| Compound | Symmetry | System | Method | Remark | Average volume per atom [Å3/atom] | experimental value |
|---|---|---|---|---|---|---|
| HfPtSe4 | C2/m | +2% biaxial strain in the (100) plane | vdW-DF-C09 | - | 23 | - |
| IKPdS6 | P312 | - | MACE-MPA-0 (machine-learned potential) | - | 30 | - |
| GeRu4Si3 | R3 | (11-20) in-plane biaxial strain of +1.5% | GGA-PBE | - | 14 | - |
| CCr2Mo2N3 | P-3m1 | - | GGA-PBEsol | - | 9 | - |
| BaCu2O2 | I4_1/amd | (100) in-plane biaxial strain of -3% | r²SCAN | - | 16 | unstrained BaCu2O2 (I41/amd): volume = 16.48 Å³/atom (diffraction) |
| RhSn | P63/mmc | - | AM05 | - | 19 | RhSn (P213): volume = 16.92 Å³/atom (diffraction) |
| InAlAsSb | R3m | - | GGA-PBE | - | 30 | - |
| epsilon-FeSi | - | (111) in-plane biaxial strain of -0.5% | CHGNet 0.3.0 (machine-learned potential) | - | 11 | - |
| θ-Al2O3 | C2/m | uniaxial strain ε = -1.2% along [001] | GGA-PBEsol | - | 9 | unstrained Al2O3 (C2/m): volume = 9.37 Å³/atom (diffraction) |
| Mg3PSb | P3m1 | at a pressure of 2 GPa | GGA-PBEsol | - | 22 | - |
| W2Si3Ge | Amm2 | +2.4% biaxial strain in the (001) plane | PET-MAD-S 1.6 (machine-learned potential) | - | 14 | - |
| CCo2S | Pmn2_1 | (010) in-plane biaxial strain of -1% | SevenNet-l3i5 (machine-learned potential) | doubtful: it relaxed to a cell whose proportions differ from the given one's by over 8% | 11 | - |